PBE0 run on beta-GaSe (space group P63/mmc) finished: calculated largest energy gap near the Fermi level = 2.316 eV, calculated highest occupied to lowest unoccupied eigenvalue gap = 2.316 eV; vs expt.: band gap = 2.0 eV
r2SCAN run on Ga2InN6Sc3 (space group P3m1), neutral scandium-on-indium antisite defect (Sc_In), simulation box of 48 atoms finished: calculated largest energy gap near the Fermi level = 1.475 eV, calculated highest occupied to lowest unoccupied eigenvalue gap = 1.475 eV
HSEsol run on CdHgMg2Te4 (space group Pm) finished: calculated largest energy gap near the Fermi level = 1.430 eV, calculated highest occupied to lowest unoccupied eigenvalue gap = 1.430 eV
HSE06@PBE run on O4SiSn (space group Cmmm), neutral oxygen vacancy (V_O) (next to 1 Si and 2 Sn), 24-atom supercell at +1.5% (001) epitaxial strain, {001} in tetragonal indexing finished: calculated largest energy gap near the Fermi level = 3.359 eV, calculated highest occupied to lowest unoccupied eigenvalue gap = 3.359 eV
revTPSS run on Al2GaSb3 (space group P3m1), silicon at the antimony position (Si_Sb) (next to 1 Al and 3 Ga), 1 out of 12 finished: calculated largest energy gap near the Fermi level = 0.737 eV, calculated highest occupied to lowest unoccupied eigenvalue gap = 0.000 eV
PBEsol run on caesium chloride (space group Pm-3m) finished: calculated largest energy gap near the Fermi level = 5.069 eV, calculated highest occupied to lowest unoccupied eigenvalue gap = 5.069 eV; vs expt.: band gap = 8.3 eV (CsCl type, mostly low-temperature values)
PBE run on Cu2InAlO4 (space group P-3m1), neutral O vacancy (next to 3 Al and 1 Cu), 32-atom cell finished: calculated largest energy gap near the Fermi level = 0.529 eV, calculated highest occupied to lowest unoccupied eigenvalue gap = 0.529 eV
r2SCAN run on Sn3Ge2SiN8 (space group Imm2), Ga substituting for Ge, 1 in 4 finished: calculated largest energy gap near the Fermi level = 1.340 eV, calculated highest occupied to lowest unoccupied eigenvalue gap = 0.000 eV
r2SCAN run on Be4SeTe3 (space group P-43m), arsenic at the tellurium position (As_Te), 1 out of 12 finished: calculated largest energy gap near the Fermi level = 2.216 eV, calculated highest occupied to lowest unoccupied eigenvalue gap = 0.000 eV
PBEsol run on phenacite-type trigermanium tetranitride, neutral nitrogen vacancy (V_N) (site 2 of 2), simulation box of 28 atoms finished: calculated largest energy gap near the Fermi level = 1.477 eV, calculated highest occupied to lowest unoccupied eigenvalue gap = 0.000 eV
PBEsol run on Bi2Se4Zn, arsenic at the selenium position (As_Se) (next to 3 Zn) in a sheet, 6.25% As-doped finished: calculated largest energy gap near the Fermi level = 0.655 eV, calculated highest occupied to lowest unoccupied eigenvalue gap = 0.000 eV
HSE06 run on Sb2WO6 (space group P-1), Cl substituting for O (site 12 of 12), 1 in 24 finished: calculated largest energy gap near the Fermi level = 1.121 eV, calculated highest occupied to lowest unoccupied eigenvalue gap = 0.000 eV; vs expt.: Sb2WO6 (P-1): band gap = 2.38 eV (nanostructure, UV-vis absorption edge of a suspension)